Calculated properties

We ran PBEsol on ScInAlN3 in P3m1, #156 and found that its lattice parameter a is 3.120 angstrom, its c lattice constant is 7.607 angstrom, its ρ is 5.923 g/cm^3 and its mean NN distance is 2.169 angstrom.
We ran r2SCAN on B2 MgPd (+2% biaxial strain in the (001) plane, other dimensions held) and found that its electronic DOS in a window of about ±0.2 eV centered on the Fermi energy is 0.403 states/eV per atom, its polarization-averaged intraband plasma energy is 7.666 eV, its basal-plane Drude plasma energy ħω_p is 7.909 eV, its c-axis Drude plasma frequency is 7.154 eV, its ⟨ρλ⟩ (orientational average) is 8.359 10⁻¹⁶ Ω m² and its (ρλ)_ab is 8.183 10⁻¹⁶ Ω m².
When WMoGe in R3m, #160 is calculated with PBEsol, the ⟨ρλ⟩ (orientational average) is 14.40 10⁻¹⁶ Ω m², the (ρλ)_ab is 13.28 10⁻¹⁶ Ω m², the c-axis resistivity–mean free path product is 17.31 10⁻¹⁶ Ω m², the ν_VRH is 0.392, the aggregate compressional wave velocity VP is 4.623 km/s and the polycrystalline transverse sound velocity is 1.952 km/s.
We ran PBEsol on HSE06 bands + SOC on YScAlN3 in P3m1, #156 and found that its one-third of the trace of the electron mobility tensor at 300 K is 490.1 cm²/(V s), its basal-plane electron mobility at 300 K is 491.7 cm²/(V s), its electron mobility along the c axis at 300 K is 486.9 cm²/(V s), its mean μe in the strained plane at 300 K is 491.7 cm²/(V s), its out-of-plane electron mobility at 300 K under in-plane strain is 486.9 cm²/(V s) and its p-type carrier mobility at 300 K (orientational average) is 308.1 cm²/(V s).
We ran PBEsol on InAlO3 in R3m, #160 (-1% biaxial strain in the (0001) plane) and found that its mean atomic volume is 10.8 Å^3/atom.
We ran PBEsol on CuAg2Sn in Fm-3m, #225 and found that its mean atomic volume is 17.0 Å^3/atom.
When hcp Ag in P63/mmc (+3% uniaxial strain along [1-100], other dimensions held) is calculated with SCC-DFTB (tight binding), the electronic DOS in a window of about ±0.2 eV centered on the Fermi energy is 0.359 states/eV per atom, the mean Fermi velocity ⟨vF⟩ is 11.03 10⁵ m/s, the E_strained − E_unstrained is 6.930 meV atom⁻¹ and the applied uniaxial stress (σ > 0 for tension) is 3.717 GPa.
When ThCr2Si2-type ScCo2Si2 is calculated with PBEsol, the ρ is 5.484 g/cm^3, the mean NN distance is 2.353 angstrom, the lattice parameter a is 3.731 angstrom, the c lattice constant is 9.529 angstrom and the average of the 4 shortest interatomic distances from the Co site is 2.218 angstrom.
In the lab, K (Im-3m) shows an electron–phonon coupling constant of 0.11 (point-contact (transport-like) lambda, free-electron model, point-contact spectroscopy). We ran PBEsol on bcc K and found that its e-ph coupling constant is 0.125 and its average distance an electron travels between collisions at 300 K is 37.60 nm.
In experiments on AgI (P63mc), the formation enthalpy is -14.91 kcal/mol (iodargyrite, 298 K). When beta-AgI is calculated with PET-OMAD-S (machine-learned potential), the ΔEf is -0.30 eV per atom.
When CaWO4 (I41/a) is measured, the volume is 13.02 Å³/atom (298 K, diffraction). When CaWO4 in I41/a is calculated with PBEsol, the mean atomic volume is 12.8 Å^3/atom.
We ran r2SCAN on ZrTiGe in R3m, #160 and found that its mean atomic volume is 20.3 Å^3/atom.
When rutile-type OsO2 (-4.5% biaxial strain in the (110) plane) is calculated with r2SCAN, the electronic DOS in a window of about ±0.2 eV centered on the Fermi energy is 0.474 states/eV per atom, the polarization-averaged intraband plasma energy is 3.826 eV, the ⟨ρλ⟩ (orientational average) is 13.52 10⁻¹⁶ Ω m², the E_strained − E_unstrained is 121.6 meV atom⁻¹ and the average in-plane stress (σxx + σyy)/2 (tensile > 0) is -44.55 GPa.
We ran PBEsol on InAlP2 in P-4m2 (-3.6% uniaxial strain along [100]) and found that its c lattice constant is 5.771 angstrom, its ρ is 3.782 g/cm^3, its mean NN distance is 2.403 angstrom, its distance from indium to the closest atom in its first coordination shell is 2.511 angstrom, its longest In bond length in the first coordination shell is 2.522 angstrom and its mean transverse normal strain is 0.991 %.
We ran PET-OMAD-S (machine-learned potential) on rutile RhO2 and found that its mean atomic volume is 10.3 Å^3/atom.
When YAlN2 in P3m1, #156 is calculated with PBEsol, the mean atomic volume is 14.1 Å^3/atom.
Experimentally, InP (cubic (-43m), F-43m) at ambient pressure has a band gap of 1.35 eV. We ran PBEsol on zinc blende InP in F-43m, #216 (at 8 GPa) and found that its calculated band-gap energy is 1.06 eV.
Experiment gives ScAs (Fm-3m) a volume of 20.39 Å³/atom (diffraction). We ran r2SCAN on NaCl-type ScAs and found that its mean atomic volume is 20.5 Å^3/atom.
When CdTe (F-43m) is measured, the volume is 34.01 Å³/atom (diffraction). We ran LAK on zinc blende CdTe in F-43m, #216 and found that its mean atomic volume is 37.6 Å^3/atom.
When ordered Nb0.5Ta0.5C in P4/nmm, #129 is calculated with PET-OMAD-S (machine-learned potential), the mean atomic volume is 11.0 Å^3/atom.
When TlI (Cmcm) is measured, the volume is 38.86 Å³/atom (diffraction). We ran r2SCAN on TlI in Cmcm and found that its mean atomic volume is 40.2 Å^3/atom.
In experiments on InTe (Fm-3m), the volume is 29.22 Å³/atom (diffraction). When InTe in Fm-3m, #225 is calculated with PET-OMAD-S (machine-learned potential), the mean atomic volume is 29.0 Å^3/atom.
We ran BLYP on ScInGaN3 in P3m1, #156 (+1.5% biaxial strain in the (0001) plane) and found that its calculated direct gap Eg,dir is 1.026 eV.
We ran PBEsol on HfTi2CN2 in P-3m1, #164 and found that its K0 is 266 GPa.